Computed values

Formula, Space group, System, experiment, Method, Remark, Result
GeSc₂Te₃S, No. 44, -, -, PBE, doubtful: it includes the strain energy of another functional's geometry, "energy of mixing ΔE_mix (reference states: GeSc₂Te₄ and GeSc₂S₄, both in space group I4̄m2) 62.59 meV/atom"
Sr₂CaO₃, No. 164, "N_O defect (next to 3 Ca and 3 Sr), under -2.4% of biaxial strain in the (0001) plane ({111} on the underlying cubic axes), 1 in 12", -, PBE+D3, -, largest local spin magnetic moment μ_spin 0.892 μB
ordered NiGe₀.₅Si₀.₅, No. 26, "(010) surface plane, 11.3 Å film", -, PBEsol, -, average distance from each atom to its closest neighbor 2.282 Å; geometric slab thickness excluding atomic radii 9.871 Å; shortest interatomic contact 2.214 Å
HfPtGe₂, No. 31, "(100) surface plane, 3.9 Å film", -, r2SCAN, doubtful: it includes the strain energy of another functional's geometry, surface energy 1.26 J/m²
alpha-cristobalite SiO2, P41212, "(001) surface, 5.2 Å film", SiO2 (amorphous): electron affinity = 0.9 eV (298 K), HSE06@PBE, -, E_vac − E_CBM 4.15 eV
GeHfO4, P63mc, "(10-10) surface, 5.2 Å film", -, r2SCAN, -, average distance from each atom to its closest neighbor 1.767 Å; geometric slab thickness excluding atomic radii 4.605 Å
ordered TiPtGe₀.₅Si₀.₅, No. 160, "(112̄0) surface plane, 10.4 Å film", -, r2SCAN, -, average distance from each atom to its closest neighbor 2.490 Å; geometric slab thickness excluding atomic radii 8.537 Å; shortest interatomic contact 2.396 Å
Sr2TiNbO6, Fm-3m, -, -, r2SCAN, doubtful: it includes the strain energy of another functional's geometry, "energy of mixing ΔE_mix (reference states: SrNbO₃ and SrTiO₃, both in space group Pm3̄m) -24.38 meV/atom"
α′-CoFe, -, "(110) surface plane, 12.1 Å film", -, PBEsol, -, magnetization M 2.25 μB per atom
β-SnF₂, -, "(001) surface plane, 12.4 Å film", -, HSE06@PBE, "doubtful: the cells may differ in a second way, such as a distortion that only some of them made, so their differences needn't come from the stated change", theoretical energy band gap 4.33 eV
Cd₄Hg₂S₃Se₃, No. 156, "Ga_Hg defect (next to 4 S), 25% Ga", -, PBE, doubtful, net spin magnetic moment per cell 0.200 μB; largest local spin magnetic moment μ_spin 0.064 μB
Sn₂GeSeTe₂, No. 11, "(010) surface plane, 6.5 Å film", -, PW91, doubtful: it includes the strain energy of another functional's geometry, surface energy 0.36 J/m²
AlIn3P4, P-43m, -, "AlIn3P4 (alloy, P63mc): band gap = 2.05 eV (nanostructure, 300 K, cathodoluminescence)", HSE06, -, theoretical energy band gap 1.76 eV
15R-zinc sulfide, "R3m, No. 160", "boron replacing zinc (site 3 of 5), doped with 20% boron", -, PBEsol, doubtful, net spin magnetic moment per cell 0.313 μB; largest local spin magnetic moment μ_spin 0.114 μB
L12 PtNi₃, -, "(111) surface plane, 4.2 Å film", -, LDA, -, DOS within ~0.2 eV of EF 2.010 states/eV per atom; degree of spin polarisation around EF -75.86 %; largest local spin magnetic moment μ_spin 0.721 μB
ordered Ta₀.₅Nb₀.₅As₀.₅P₀.₅, No. 44, "(010) surface plane, 6.8 Å film", -, PW91, -, electron work function 4.71 eV
TiIrO₄, No. 65, "N_O defect (next to 2 Ir and 1 Ti), 1 in 16", -, r2SCAN, -, DOS within ~0.4 eV of EF 0.339 states/eV per atom
γ-HMnO₂, -, "N_O defect (3-fold site), 1 in 16", -, LDA, -, net spin magnetic moment per cell 1 μB; largest local spin magnetic moment μ_spin 3.797 μB
RhAl₂, No. 225, "Si_Al defect, 1 in 16", -, PBEsol, doubtful, substitution energy -0.06 eV
Sc2GaAlN4, I-4, "neutral Ga-on-Al antisite, 32-atom cell, from the pure elements", -, PBEsol, -, E_f 1.75 eV
ordered In₀.₅Ga₀.₅Te₀.₅Se₀.₂₅S₀.₂₅, -, freestanding sheet, -, PBEsol, -, E_vac − E_CBM 4.39 eV
CoCuGe₂, No. 31, -, -, PBEsol, -, length of lattice vector a 3.476 Å; unit-cell edge length b 5.337 Å; c lattice constant 5.808 Å
ordered Na₁.₇₅Li₀.₂₅O, No. 215, -, -, PBE, -, cell volume per atom 13.9 Å³/atom
Hf2GeSiO8, I-4, "neutral Hf vacancy (site 2 of 2), 24-atom cell", -, PBE, -, theoretical widest DOS gap near the Fermi level EF 4.896 eV; theoretical energy separation between the highest filled and lowest empty states 0.000 eV
SbVS₄, No. 187, -, -, PBE+D3(BJ), -, DOS within ~0.4 eV of EF 0.503 states/eV per atom; degree of spin polarisation around EF -16.97 %; largest local spin magnetic moment μ_spin 0.787 μB
Ag₂Se, No. 63, "(100) surface plane, 4.5 Å film", -, RPBE, doubtful: it includes the strain energy of another functional's geometry, surface energy 0.15 J/m²
PtCu₂, No. 71, "(110) surface plane, 10.9 Å film", -, r2SCAN, -, electron work function 5.12 eV
HfZr₂N₃, No. 8, -, -, r2SCAN+D3(BJ)-ATM, -, DOS within ~0.4 eV of EF 0.245 states/eV per atom
CoNi₂Si₆, No. 139, "(100) surface plane, 7.6 Å film", -, PBE, -, surface energy 1.35 J/m²
Sc₃CuS₃TeSe, No. 174, -, -, HSEsol, -, theoretical energy band gap 1.76 eV
Li3AsO4, Pmn21, "neutral O vacancy (site 1 of 3), 32-atom cell", -, r2SCAN, -, largest host-atom relaxation distance 0.292 Å
ferroelectric LiNbO3, R3c, -, "formation enthalpy = -1342 kJ/mol (rhombohedral, powder, 298 K, oxide melt solution calorimetry with thermochemical cycle)", PBEsol, -, formation energy per atom -2.68 eV atom⁻¹